At the rigid-ion Morse (force field) level, normal spinel magnesium orthostannate shows a longitudinal speed of sound in a polycrystal of 6.723 km/s, a transverse speed of sound in a polycrystal of 3.220 km/s and an elastic Debye temperature of 476.2 K. In the lab, it shows a longitudinal speed of sound of 6.83 km/s (spinel, polycrystal) and a transverse speed of sound of 3.91 km/s (spinel, polycrystal). At the PBEsol level, TiAl2 (space group P21/m) shows a volume of 15.8 Å³ per atom. In the lab, TiAl2 (Cmmm) shows a volume of 16.09 Å³/atom (diffraction). At the revPBE level, the (110) surface of zinc-blende CdTe (space group F-43m) (4.7 Å film) (remark: doubtful: it includes the strain energy of another functional's geometry) shows a surface energy of 0.16 J/m². According to SevenNet-0+D3(BJ) (machine-learned potential), Y3In3Ga2N8 (space group Cm) has a volume of 12.7 Å³ per atom. At the PBEsol level, a (10-10)-oriented surface of B4 zinc oxide (8.5 Å film) shows an ionization energy of 5.90 eV. In the lab, the (10-10) surface of ZnO (P63mc) shows an ionisation energy of 7.82 eV ((10-10) face). According to r²SCAN+SOC, Zr substituting for Ti in TiTaSi4 (space group C2) (1 in 5) has a density of states within about 0.4 eV of the Fermi level of 0.379 states/eV per atom. At the PBE level, GeSi5P8 (space group Pm) shows a density of states within about 0.4 eV of the Fermi level of 0.133 states/eV per atom. According to HSEsol, a (11-20)-oriented surface of InAl2Sb3 (space group P3m1) (4.4 Å film) has an ionization energy of 5.50 eV. At the PBE level, PbCdHgZn3Se6 (space group Cm) shows a volume of 27.1 Å³ per atom. At the PBEsol level, the neutral Vac_{In} defect in Li2IrIn (space group F-43m) (32-atom cell) shows a density of states within about 0.4 eV of the Fermi level of 0.325 states/eV per atom. According to PBEsol, a (010) film of HfNi (about 15 Å thick) has a work function of 3.96 eV. At the PBEsol level, the Sb_{Ge} defect (site 1 of 5) in Si6CGe5 (space group P3m1) (1 in 15) shows a density of states within about 0.4 eV of the Fermi level of 0.117 states/eV per atom.